Simulation summary

When WO3 (Pc) is calculated with HSE, the calculated least direct gap is 3.81 eV, the density is 6.77 g/cm³ and the energy above competing phases is 17 meV/atom. In the lab, WO3 (P21/c) shows a smallest direct gap of 3.5 eV (direct optical gap, photoelectrochemical) and a density of 7.16 g/cm³ (specific gravity). We ran r²SCAN+rVV10 on I1 K1 (P63/mmc, no. 194) and found that its calculated least direct gap is 4.22 eV. Experiment gives I1 K1 (rocksalt, Fm-3m) a band gap of 6.0 eV. We ran HSE on CsRhTe2 (R-3m) and found that its calculated least direct gap is 1.21 eV and its calculated band gap with spin-orbit coupling is 0.84 eV. We ran HSE on SrHg3Ti4O12 (C2/m) and found that its calculated least direct gap is 3.22 eV. When Al2 Mg1 S4 (R-3m, no. 166) is calculated with HSE, the calculated least direct gap is 3.10 eV. In the lab, Al2 Mg1 S4 (Pnma) shows a band gap of 4.33 eV (single crystal, 13 K, optical absorption). We ran HSE on Sn3W4S11 (P3) and found that its calculated least direct gap is 2.01 eV. We ran HSE on ordered Cd0.5Zn0.5Sb (Pca21, no. 29) and found that its calculated least direct gap is 0.90 eV. When As1 Cu1 Se1 (Pnma, no. 62) is calculated with HSE, the calculated least direct gap is 0.24 eV, the density is 5.53 g/cm³ and the energy above competing phases is -41 meV/atom. Experimentally, As1 Cu1 Se1 (Pbcn) has a density of 5.5 g/cm³ (single crystal, measured density). When PbWO4-III is calculated with HSE, the calculated least direct gap is 4.29 eV. As measured, PbWO4 (scheelite, I41/a) has a band gap of 3.9 eV. When Cs3 Sb2 Y1 (Ibam, no. 72) is calculated with HSE, the calculated least direct gap is 1.31 eV and the calculated band gap with spin-orbit coupling is 1.28 eV. We ran HSE on Ag4 Hf3 S8 (P213, no. 198) and found that its calculated least direct gap is 2.18 eV. When ZrSnO4 (P2/c) is calculated with HSE, the calculated least direct gap is 5.47 eV, the calculated band gap with spin-orbit coupling is 5.30 eV, the density is 6.25 g/cm³ and the energy above competing phases is 37 meV/atom. When Ba3 Bi1 N1 (R-3m, no. 166) is calculated with HSE, the calculated least direct gap is 1.35 eV. We ran HSE on rhombohedral AgBiSe2 and found that its calculated least direct gap is 1.37 eV and its calculated band gap with spin-orbit coupling is 0.36 eV. Experimentally, AgBiSe2 (P-3m1) has a band gap of 0.6 eV (at an unstated temperature). We ran HSE on Al1 Fe1 Rh1 Ti1 (P42/mmc, no. 131) and found that its calculated least direct gap is 0.63 eV. When Ni2 O7 Y2 (Fd-3m, no. 227) is calculated with r²SCAN+U, the calculated least direct gap is 1.04 eV.